NbCu3 in Fm-3m by r²SCAN -> D(E) averaged from about 0.2 eV below to about 0.2 eV above E_F 0.356 states/eV per atom, avg. Fermi velocity v_F 4.217 10⁵ m/s, arithmetic mean of the Voigt and Reuss shear moduli 53.66 GPa, E_Hill 146.1 GPa, c11 202.5 GPa, c12 162.3 GPa
HgAu2SiSSe3 in Cm by MACE-MPA-0 (machine-learned potential) -> cell volume per atom 26.4 Å³/atom
SnMnScN in P-6m2 by PBEsol+DMFT -> theoretical E_gap 0.00 eV
HfZrTi6Ge4 in Amm2 by MS-B86bl (remark: doubtful: it includes the strain energy of another functional's geometry) -> E_f -0.67 eV atom⁻¹
1T-TaS2 in P-3m1, ε_[11-20] = -0.75%, uniaxial by HSE06+D3(BJ) -> theoretical E_gap 0.00 eV
AlGa2In3P6 in Pm, external pressure of 3 GPa by GLLB-SC -> theoretical smallest direct gap 2.295 eV
NiRuVSi3 in R3m by PET-OMat-S (machine-learned potential) -> cell volume per atom 14.4 Å³/atom
Ga2BPAs2 in Imm2 by GGA-PBEsol -> E_f -0.15 eV atom⁻¹
Al2CoGe2 in C2/m by GGA-PBEsol -> D(E) averaged from about 0.2 eV below to about 0.2 eV above E_F 0.325 states/eV per atom
GaBiCl6 in R-3 by HSE -> c33 55.81 GPa, c44 26.20 GPa, Poisson's ratio ν_H in the Hill approximation 0.212, longitudinal wave velocity of the polycrystalline aggregate 3.441 km/s, speed of sound (shear waves, polycrystal) 2.081 km/s, θ_D^el 232.7 K
Ir6AgNi in P4/mmm, using the PtAgIr6 cell parameters by GGA-PBEsol -> speed of sound (shear waves, polycrystal) 2.488 km/s, θ_D^el 340.0 K
C6H6BrN in P21/m, at 6 GPa by r2SCAN+D3(BJ) -> cell volume per atom 8.6 Å³/atom; vs measured: C6H6BrN (P21/m) at ambient pressure: volume = 11.43 Å³/atom (120 K, diffraction)
Sn4HfS8Se2 in C2/m, -3% biaxial strain parallel to (001) by HSE06+D3(BJ) -> theoretical smallest direct gap 1.729 eV
Zn3Ni4Fe in P4/mmm by BEEF-vdW -> net spin moment 0.44 μB per atom
Be3Hg2Zn3S8 in P3m1 by HSE -> theoretical smallest direct gap 2.156 eV
MgSiB4 in Cmmm by MACE-MPA-0 (machine-learned potential) -> arithmetic mean of the Voigt and Reuss shear moduli 72.99 GPa, E_Hill 190.9 GPa, largest normal-mode wavenumber at the simulation cell's Brillouin-zone center 765.0 cm-1, energy relative to the P6/mmm ordering 15.00 meV/atom, Poisson's ratio ν_H in the Hill approximation 0.308, longitudinal wave velocity of the polycrystalline aggregate 9.424 km/s